DFT results

HSE06@PBE run on PbO (No. 129), freestanding sheet, N = 4 layers finished: theoretical band gap = 2.28 eV; vs observed: bulk PbO (tetragonal alpha-PbO, P4/nmm): band gap = 1.9 eV (optical measurement)
DFT-LDA run on Hf2LaNaO6 (No. 121) finished: theoretical band gap = 3.85 eV
PBE0@PBE run on 2H-AlP, (10-10) surface plane, 13.4 Å thick finished: theoretical band gap = 3.15 eV; vs observed: bulk AlP (phase not stated): band gap = 2.45 eV (approximate)
HSE06 hybrid DFT run on AlInPAs (No. 156) finished: theoretical band gap = 1.42 eV
DFT (PBEsol) run on Zn2CdMgO4 (No. 6) finished: theoretical band gap = 0.77 eV
HSE06@PBE run on delta-GaSe finished: theoretical band gap = 1.69 eV; vs observed: GaSe (P63mc): band gap = 3.5 eV (film, 1 layer, 77 K, scanning tunnelling spectroscopy)
optB88-vdW run on P-WCu2S4, freestanding sheet, N = 4 layers finished: theoretical band gap = 1.38 eV; vs observed: WCu2S4 (I-42m): optical gap = 2.1 eV (roughly, at an unstated temperature, by diffuse reflectance, on a powder)
DFT (PBE) run on WRb2Cs2SeO6 (No. 143) finished: theoretical band gap = 2.23 eV